Calculations on B substituting for Si in SnGe6Si [Cm] (1 in 4) with LDA yield an electronic density of states near the Fermi level (within about 0.4 eV) of 0.114 states/eV per atom. With PET-MAD-S 1.6 (machine-learned potential), we obtain for rhombohedral Mg2In3 [R-3m] a heat of formation of -0.09 eV/atom. Calculations on monoclinic Y2Cu2Ga [C2/c] with r2SCAN+rVV10 yield a heat of formation of -0.44 eV/atom. Calculations on a cadmium-for-gallium substitution (Cd_{Ga}) in cubic Rh7Ga [Fm-3m] (sublattice concentration 1/4) with r2SCAN+D3(BJ)-ATM yield an electronic density of states near the Fermi level (within about 0.4 eV) of 0.989 states/eV per atom. With r2SCAN+SOC, we obtain for SrAc2S2H4 [I4/mmm] a computed widest DOS gap near the Fermi level EF of 1.711 eV and a computed energy of the lowest unoccupied state relative to the highest occupied state of 1.711 eV. Calculations on the (001) surface of ZrCo4P2 [P42/mnm] (5.2 Å film) with PBEsol yield a work function Φ of 4.53 eV. Calculations on a neutral potassium self-interstitial (K_{i}) in tetragonal ordered Cs0.5K0.5NaTe [P4mm] (24-atom host supercell, chemical potentials taken from the elemental phases) with PBEsol yield a formation energy E_f of 1.34 eV. Calculations on cubic Sr2TiAlO6 [Fm-3m] with BLYP yield an electronic density of states near the Fermi level (within about 0.4 eV) of 0.471 states/eV per atom. With HSE06, we obtain for tetragonal TiWCo3Al3 [P-4m2] an electronic density of states near the Fermi level (within about 0.4 eV) of 0.258 states/eV per atom, a spin polarisation of the electronic states near the Fermi level of -17.78 % and a largest local magnetic moment (spin contribution) of 2.142 Bohr magnetons. With PBEsol, we obtain for AcCdPO [P4/nmm] a mean atomic volume of 20.4 Å3/atom. Calculations on tetragonal BeZnS2(110) surface [I-42d] (d_slab = 7.2 Å) with MS0 yield an EA of 2.71 eV. With LDA, we obtain for hexagonal Mo4Co3 [P6/mmm] a bulk modulus B0 of 310 GPa. Calculations on the (100) surface of SrPd2Sb [Pnma] (11.6 Å film) with r2SCAN+SOC yield a work function Φ of 4.15 eV. Calculations on tetragonal MgBi2O6 [P42/mnm] with HSE06 yield a computed widest DOS gap near the Fermi level EF of 1.707 eV and a computed energy of the lowest unoccupied state relative to the highest occupied state of 1.210 eV. Experiment gives MgBi2O6 (P42/mnm) an optical gap of 1.8 eV (at an unstated temperature, on a degenerate n-type polycrystal). With PBEsol, we obtain for monoclinic CaFeO2Cl [C2/m] (remark: not the ground state) an electronic density of states near the Fermi level (within about 0.2 eV) of 0.387 states/eV per atom, a spin polarisation of the electronic states near the Fermi level of -54.67 % and a largest local magnetic moment (spin contribution) of 3.119 Bohr magnetons. Calculations on tetragonal Ti2TaIr(110) surface [P4/mmm] (d_slab = 8.7 Å) with LDA yield a work function Φ of 4.42 eV. Calculations on a neutral F interstitial in Zr2WMoS8 [Pmm2] (24-atom cell) with GFN1-xTB (tight binding) (remark: doubtful: the cell, or its vacuum, may be too small for this result) yield an electronic density of states near the Fermi level (within about 0.4 eV) of 0.586 states/eV per atom. With DD-r2SCANH, we obtain for an arsenic-for-antimony substitution (As_{Sb}) in orthorhombic ordered In0.75Al0.25P0.5Sb0.5 [Cmm2] (sublattice concentration 1/8) a computed widest DOS gap near the Fermi level EF of 0.848 eV and a computed energy of the lowest unoccupied state relative to the highest occupied state of 0.848 eV. With LDA, we obtain for a neutral Ge vacancy in Li4Sr3Ge2N6 [C2/m] (45-atom cell, from the pure elements) (remark: doubtful: it includes the strain energy of another functional's geometry) a formation energy E_f of 7.51 eV. Calculations on orthorhombic HgP2(100) surface [Pna21] (d_slab = 4.9 Å) with GAM (remark: doubtful: it includes the strain energy of another functional's geometry) yield a specific surface energy of 0.28 J/m². With HSE06, we obtain for tetragonal ZrVCu2Ga4 [P4mm] (remark: doubtful: the cells may be in different spin or electronic states, so their differences needn't come from the stated change) a mean atomic volume of 15.3 Å3/atom. With HSE06, we obtain for a thin (100)-oriented layer of BaNiO2 (roughly 14 Å in thickness, outermost O sites occupied by Se) (remark: doubtful) a computed minimum direct band gap of 0.543 eV. Calculations on a thin (010)-oriented layer of TaW2Mo (slab thickness of about 11 Å, indexed in the ordered cell, Mo atoms nearest the surface replaced with Ru) with HSE06 yield an electronic density of states near the Fermi level (within about 0.2 eV) of 0.416 states/eV per atom. Calculations on a neutral O vacancy (site 5 of 6) in Sc2ZnVO6 [P1] (30-atom cell, from the pure elements) with HSE06 (remark: doubtful: the cell isn't fully relaxed) yield a formation energy E_f of 4.46 eV. With r2SCAN, we obtain for β-Nb2C(10-10) surface (d_slab = 20.2 Å) a work function Φ of 3.51 eV. Calculations on Ba4As [Pm-3m] with PET-OMat-S (machine-learned potential) yield a GH of 6.22 GPa, a VRH-averaged elastic modulus E of 16.39 GPa, an elastic tensor component C11 of 31.32 GPa, an elastic tensor component C12 of 6.73 GPa, an elastic tensor component C44 of 3.80 GPa and a Poisson's ratio (Voigt–Reuss–Hill average) of 0.317. Calculations on monoclinic LiVF6(010) surface [C2/m] (d_slab = 10.8 Å) with HSE06 yield an EA of 6.53 eV. Calculations on orthorhombic MgTi4N5 [Immm] with HSE06 yield an electronic density of states near the Fermi level (within about 0.2 eV) of 0.248 states/eV per atom. With TPSS, we obtain for NiAs-type ScTe [P63/mmc] an electronic density of states near the Fermi level (within about 0.4 eV) of 0.801 states/eV per atom. With r2SCAN, we obtain for monoclinic AgCdInSe3(010) surface [Cm] (d_slab = 6.4 Å) a computed minimum direct band gap of 1.471 eV. With r2SCAN, we obtain for Sn substituting for Si (site 1 of 2) in Hf2MoPtSi2 [Pmc21] (1 in 8) an electronic density of states near the Fermi level (within about 0.4 eV) of 0.532 states/eV per atom. Calculations on Cd2HgTe3 [Imm2] with HSE06 yield a computed minimum direct band gap of 0.940 eV.